DFT results

Formula & Symmetry & Method & B_Reuss at room temperature at the r2SCAN+U level [GPa] & lab value \\
\hline
fingerite (V6Cu11O26) & - & r2SCAN+U, Reuss's bound at 300 K & 68.7 & - \\
Ta2Ni2Mg2O9 & P-3c1 & r2SCAN+U, Reuss's bound at 300 K & 170.9 & - \\
inverse spinel diiron nickel tetraoxide & Imma & r2SCAN+U, Reuss's bound at 300 K & 191.3 & NiFe2O4 (spinel, Fd-3m): bulk modulus = 182.3 GPa \\
NiSnF6 & R-3 & r2SCAN+U, Reuss's bound at 300 K & 20.0 & - \\
double perovskite Ba2MnWO6 & Fm-3m & r2SCAN+U, Reuss's bound at 300 K & 128.7 & - \\
Cu3BaO4 & Pm-3n & r2SCAN+U, Reuss's bound at 300 K & 126.6 & - \\
Mn3K2Br8 & R-3m & r2SCAN+U+rVV10, Reuss's bound at 300 K & 19.4 & - \\
MnKBr3 & Pnma & r2SCAN+U+rVV10, Reuss's bound at 300 K & 21.0 & - \\
VTi2O4 & Cmmm & r2SCAN+U, Reuss's bound at 300 K & 163.1 & - \\
NiNd2BaO5 & Immm & r2SCAN+U, Reuss's bound at 300 K & 125.1 & - \\
double perovskite MnNiPr2O6 & - & r2SCAN+U, Reuss's bound at 300 K & 162.2 & - \\
NiTm2BaO5 & Immm & r2SCAN+U, Reuss's bound at 300 K & 146.9 & - \\
monoclinic divanadium trioxide & - & r2SCAN+U, Reuss's bound at 300 K & 208.2 & V2O3 (R-3c): bulk modulus = 175 GPa (powder, X-ray diffraction under hydrostatic compression) \\
Cr2TeO6 & P42/mnm & r2SCAN+U, Reuss's bound at 300 K & 212.2 & - \\
SrCu3O4 & Cmmm & r2SCAN+U, Reuss's bound at 300 K & 66.7 & - \\